formula; symmetry; case; observed; method; remark; result
LiCaSeCl; R3m; -; -; TASK; doubtful; harmonic mean of the directional hole effective masses 2.993 m0
Mg2Sc2MoWO8; C2/m; -; -; r²SCAN; "not the ground state; doubtful"; harmonic mean of the directional hole effective masses 1.587 m0
SrMgHgN2; I4mm; -; -; r²SCAN; -; "crystallographic density D_x 6.509 g cm⁻³; avg. NN distance r_NN 2.132 Å; cell length a 3.629 Å; unit-cell parameter c 13.19 Å"
HgZn3TeSe3; Pm; -; -; HSE; -; calculated energy gap 1.31 eV
Li2ZnCl4; P-42m; -; Li2ZnCl4 (Fd-3m): volume = 19.77 Å³/atom (diffraction); PET-OMAD-S+D3(BJ) (machine-learned potential); -; cell volume per atom 21.0 A^3/atom
ZnTa2O6; P42/mnm; -1.5% uniaxial strain along [001]; -; GGA-PBEsol; -; "lowest optical phonon frequency at Γ (imaginary shown as negative) 33.55 1/cm; mean clamped-ion dielectric constant 5.625; n_avg (long-wavelength limit, mean over directions) 2.372; linear birefringence (e-ray index minus o-ray index) 0.069"
AuSe; C2/m; -; band gap = 0.6 eV (α, bulk); vdW-DF3-opt2; -; calculated energy gap 0.00 eV
CdZnTe2; R3m; -; -; MS1; -; cell volume per atom 31.7 A^3/atom
Ca3Bi2; R-3; -; -; PET-OMat-S (machine-learned potential); -; cell volume per atom 35.0 A^3/atom
TiAs; P-6m2; -2% biaxial strain in the (0001) plane; -; r²SCAN; -; lowest optical phonon frequency at Γ (imaginary shown as negative) 259.2 1/cm
Hg4Se3Te; R3m; -; -; SG4; -; lowest optical phonon frequency at Γ (imaginary shown as negative) 17.02 1/cm
V2Mo2SSe7; P3m1; -; -; r²SCAN+SOC; -; "density of states within about 0.4 eV of the Fermi energy 0.144 states/eV per atom; maximum local spin moment 1.107 Bohr magnetons; largest orbital moment magnitude on any atom 0.008 Bohr magnetons"